1. Ti6Ga2O (space group Fm-3m): GGA-PBEsol volume 14.4 Å^3/atom
2. BeZnSi2P4 (space group I-4): PET-MAD-S 1.6 (machine-learned potential) volume 17.8 Å^3/atom
3. alpha-quartz silicon(IV) oxide (space group P3221), +1% biaxial strain parallel to (0001): PET-OMAD-S (machine-learned potential) volume 13.1 Å^3/atom; vs measured: unstrained SiO2 (P3221): volume = 12.56 Å³/atom (diffraction)
4. Hf2Ga (space group I4/mcm): OFR2 volume 19.1 Å^3/atom; vs measured: volume = 19.74 Å³/atom (diffraction)
5. LaYCu2O4 (space group P-3m1): mBEEF volume 16.8 Å^3/atom
6. BaNbBiO6 (space group P312): r²SCAN volume 16.6 Å^3/atom
7. FeGa (space group Pm-3m): r²SCAN volume 12.7 Å^3/atom; vs measured: FeGa (R-3m): volume = 13.33 Å³/atom (diffraction)
8. YRuRhAs2 (space group I-4m2): HSE volume 17.0 Å^3/atom
9. CuZrP2 (space group P4/nmm): MS-B86bl volume 15.0 Å^3/atom
10. AgCuCdSiTe4 (space group I-4): HSEsol volume 28.8 Å^3/atom
11. TaV2Mn (space group Immm): MACE-MPA-0 (machine-learned potential) volume 13.9 Å^3/atom
12. Sn3Ge3Si2 (space group Pmm2): r²SCAN volume 26.5 Å^3/atom